Computed values

Crystal  Space group  System  Method  Remark  Result  experiment
CuBiSF2 (100) surface  Cmcm, no. 63  7.7 Å film  r2SCAN meta-GGA  -  calculated E_g^dir 2.289 eV  -
Y10In3Sn3  P-62m  -  HSE12  -  N(E) within ~0.4 eV of E_F 0.429 states/eV per atom  -
CdSnGe2O6  C2/c  (001) surface, 5.3 Å film  r2SCAN meta-GGA  -  E_vac − E_VBM 6.45 eV  -
Nb5B2As  Fmmm, no. 69  neutral nitrogen in an interstitial position (N_i), 32-atom cell, from the pure elements  HSE06 hybrid DFT  doubtful: it includes the strain energy of another functional's geometry  energy of formation -0.06 eV  -
Sc2Sn3Bi  I41/amd  Zn substituting for Sn (next to 2 Bi, 6 Sc and 4 Sn), 1 in 12  DFT-LDA  -  N(E) within ~0.4 eV of E_F 0.490 states/eV per atom  -
TaCrP  P31m, no. 157  neutral vacancy on the chromium sublattice (V_Cr), 27-atom cell  r2SCAN meta-GGA  doubtful  N(E) within ~0.4 eV of E_F 0.541 states/eV per atom; spin polarisation of the electronic states near the Fermi level 5.77 %; net magnetic moment of the simulation cell (spin only) 1.208 μB; maximum local spin moment 0.824 μB  -
Rh2Co4Pt (11-20) surface  R3m, no. 160  3.9 Å film  DFT (PBEsol)  -  N(E) within ~0.2 eV of E_F 1.590 states/eV per atom; spin polarisation of the electronic states near the Fermi level -33.88 %; maximum local spin moment 2.008 μB  -
CaFeOSe  P2_1, no. 4  -  rev-vdW-DF2+U  -  maximum local spin moment 3.573 μB  CaFeOSe (Cmc21): ordered moment = 3.52 μB (for Fe, 5 K, powder neutron diffraction)
WFe4Zn  F-43m  neutral Zn vacancy, 24-atom cell  HISS  -  N(E) within ~0.4 eV of E_F 0.393 states/eV per atom; spin polarisation of the electronic states near the Fermi level -20.87 %; net magnetic moment of the simulation cell (spin only) 33.09 μB; maximum local spin moment 2.859 μB  -
MgZrRh (001) surface  Pnma, no. 62  12.2 Å film  r2SCAN+SOC  doubtful: it includes the strain energy of another functional's geometry  γ_surf 1.93 J m-2  -
HfPdCuIn (110) surface  F-43m, no. 216  11.3 Å film  TM  doubtful: it includes the strain energy of another functional's geometry  γ_surf 1.92 J m-2  -
Sc5Si3  P63/mcm  Rh substituting for Sc (8-fold site), 1 in 20  OFR2  doubtful: it includes the strain energy of another functional's geometry  substitution energy 0.25 eV  -